DFT results

Co<sub>4</sub>Pd<sub>5</sub> (I4/mmm, tetragonal) by r2SCAN => volume 13.3 Å³/atom
ordered Hf<sub>0.25</sub>Zr<sub>0.75</sub>O<sub>2</sub> (I-42m, tetragonal) by HSE06 => volume 11.1 Å³/atom
Fe<sub>3</sub>Co (P4/mmm, tetragonal) by r2SCAN => volume 11.4 Å³/atom
W<sub>3</sub>Cr (Fm-3m, cubic) by r2SCAN => volume 14.9 Å³/atom
Sr2Mg(BO3)2 (C2/m) by r²SCAN+rVV10 => volume 11.2 Å³/atom; vs experimental value: volume = 11.35 Å³/atom (113 K, diffraction)
Pa15SnN16 (Im-3m) by r2SCAN => volume 15.2 Å³/atom
Ag3ZnF6 (P21/c) by r2SCAN => volume 13.6 Å³/atom
Pb<sub>3</sub>ZrTi<sub>2</sub>O<sub>9</sub> (Pmm2, orthorhombic) by r²SCAN+U => volume 13.6 Å³/atom
Ba<sub>12</sub>PtAu<sub>6</sub> (Im-3, cubic) by r2SCAN => volume 39.7 Å³/atom
AlAs by r²SCAN+rVV10 => volume 22.7 Å³/atom; vs experimental value: volume = 22.67 Å³/atom (diffraction)
Dy<sub>3</sub>Ni<sub>4</sub>Si<sub>4</sub> (Immm, orthorhombic) by r2SCAN => volume 15.8 Å³/atom
hcp Ho by r2SCAN => volume 31.8 Å³/atom; vs experimental value: volume = 31.12 Å³/atom (diffraction)
Ca<sub>2</sub>Bi (I4/mmm, tetragonal) by r²SCAN+rVV10 => volume 32.6 Å³/atom; vs experimental value: volume = 30.71 Å³/atom (diffraction)
SrPd<sub>2</sub>Ga<sub>5</sub> (Immm, orthorhombic) by r2SCAN => volume 18.8 Å³/atom
Ge<sub>2</sub>Sb<sub>2</sub>Se<sub>5</sub> (P-3m1, trigonal) by HSE06+D3 => volume 23.6 Å³/atom
In<sub>2</sub>TeSe<sub>2</sub> (Cc, monoclinic) by r²SCAN+rVV10 => volume 31.1 Å³/atom
Mg<sub>31</sub>Ru<sub>32</sub>SiP<sub>32</sub> (Cm, monoclinic) by PBEsol => volume 14.4 Å³/atom
Ag<sub>3</sub>TeS (P-1, triclinic) by r2SCAN => volume 23.0 Å³/atom
La2NBr2 (R-3m) by r²SCAN+rVV10 => volume 26.2 Å³/atom
Na6LiBa2 (P-3m1) by r²SCAN+rVV10 => volume 42.2 Å³/atom
SrS3 (Aea2) by HSEsol => volume 24.2 Å³/atom
Y<sub>16</sub>Ru<sub>15</sub>SbO<sub>48</sub> (P-1, triclinic) by r2SCAN => volume 11.5 Å³/atom
Li<sub>16</sub>Tl<sub>15</sub>Zn<sub>16</sub>AuS<sub>32</sub> (P1, triclinic) by r²SCANh => volume 21.1 Å³/atom
beta-NaFeO2-type LiGaSe<sub>2</sub> by r2SCAN => volume 23.5 Å³/atom; vs experimental value: volume = 22.98 Å³/atom (diffraction)
Tc<sub>3</sub>Ni (P6<sub>3</sub>/mmc, hexagonal) by r2SCAN => volume 13.2 Å³/atom
LuScO<sub>2</sub> (R-3m, rhombohedral) by r²SCAN+rVV10 => volume 15.7 Å³/atom
Sr5Si2N6 (C2/c) by r2SCAN => volume 16.6 Å³/atom
NdGa (Cmcm, orthorhombic) by PBEsol => volume 25.2 Å³/atom; vs experimental value: volume = 26.04 Å³/atom (diffraction)
CaY<sub>3</sub>Ir<sub>8</sub> (R3m, rhombohedral) by r2SCAN => volume 17.8 Å³/atom
Al<sub>32</sub>O (P-43m, cubic), treated as non-magnetic by r2SCAN => volume 15.7 Å³/atom
AgMg2InS4 (Cmmm) by r²SCAN+rVV10 => volume 18.7 Å³/atom
Cu2ZnSiSeS3 (Cm) by r2SCAN => volume 18.6 Å³/atom